formula; space group; case; theory; remark; result; measured
Sr2ScMnO5F; Pmmm; on the lattice of Sr2GaMnO5F; r2SCAN; doubtful; "DOS near EF (about ±0.2 eV) 0.050 states/eV per atom; spin polarisation near the Fermi level 29.54 %"; -
GaAlAsSb; R3m; -; r2SCAN+rVV10; -; "C13 31.50 GPa; C33 132.9 GPa; C44 33.86 GPa; VRH Poisson's ratio 0.251; HV (empirical estimate) 5.904 GPa; polycrystalline P-wave velocity 4.965 km/s"; -
MoSeTe; P-3m1, no. 164; (0001)-plane biaxial strain: -3.6%, cell clamped out of plane; PBE+D3(BJ); -; calculated lowest direct band-gap energy E_dir 1.053 eV; -
VCaPbO4; I4mm, no. 107; -; PET-OMat-S (machine-learned potential); without LO-TO splitting; highest-frequency Γ mode without LO–TO splitting 563 cm⁻¹; -
SnHfS4; Cmmm, no. 65; (001)-plane biaxial strain: +2%, cell clamped out of plane; PBE; -; "average distance from each atom to its closest neighbor 2.535 Å; min. Hf–1NN distance 2.522 Å; longest Hf bond length in the first coordination shell 2.645 Å"; -
GaScN2; P-4m2; -; PBE0; -; calculated band gap Eg 3.88 eV; -
TiSi3C4; P3m1, no. 156; ε_biax = +0.8% in the (0001) plane; PBE; -; calculated band gap Eg 0.87 eV; -
CoBr2; -; two-dimensional structure; HSE06; -; VBM depth below vacuum 7.39 eV; -
orthorhombic TaLaO4; -; applied [100]–[010] shear of +1.2%; PBE; -; "average distance from each atom to its closest neighbor 2.038 Å; min. La–1NN distance 2.387 Å; longest La bond length in the first coordination shell 3.070 Å"; -
TiNiSi4; P2/c; at 5 GPa; MACE-MPA-0 (machine-learned potential); -; average volume per atom 12.6 Å3/atom; -
GeCu2O4; I-42m, no. 121; -; AM05; -; calculated band gap Eg 0.00 eV; -
ZnBe3S3Se; R3m, no. 160; -; PBE+D3; -; electron effective mass m* 0.39 m_0; -
Ru2Cl5Br; Amm2, no. 38; -; PBE+D3(BJ); -; longest Br bond length in the first coordination shell 2.482 Å; -
Ta2PSbS2; Cm, no. 8; -; PBEsol; -; DOS near EF (about ±0.2 eV) 0.347 states/eV per atom; -
WS3; P4/ncc, no. 130; -; HSE06; -; calculated lowest direct band-gap energy E_dir 1.419 eV; -
ZnHg2Cd2Te5; R3m, no. 160; ε_biax = -0.75% in the (0001) plane; MACE-MPA-0 (machine-learned potential); -; average volume per atom 35.1 Å3/atom; -
SiSn; Fm-3m, no. 225; -; GFN1-xTB (tight binding); -; average volume per atom 19.6 Å3/atom; -
B2 RuAl; Pm-3m, no. 221; -2% uniaxial strain parallel to [111]; PBEsol; -; calculated band gap Eg 0.00 eV; unstrained RuAl (Pm-3m): band gap 0 eV (metallic, no gap)
W3NbS7Se; P3m1; +2% biaxial strain in the (0001) plane, other dimensions held; r2SCAN+D3(BJ); doubtful; DOS near EF (about ±0.4 eV) 0.189 states/eV per atom; -
NaTi2CAs; P4mm; on the lattice of NaTi2CP; PBEsol; -; calculated band gap Eg 0.00 eV; -
ZrSiO4; P4/nbm, no. 125; -; WC; doubtful; mh* (harmonic average over directions) 1.871 m_0; -
ZrSi3Ge4; Pmm2, no. 25; -; PBE; doubtful: it includes the strain energy of another functional's geometry; E_f 0.22 eV/atom; -
MoWTa; Fmm2, no. 42; ε_biax = +1.6% in the (001) plane; EAM (force field); -; "total energy per atom referenced to zero strain 10.66 meV per atom; mean in-plane stress (negative in compression) 6.313 GPa"; -
K5RbBr6; C2/m, no. 12; -; PBE+D3(BJ); without LO-TO splitting; highest-frequency Γ mode without LO–TO splitting 146 cm⁻¹; -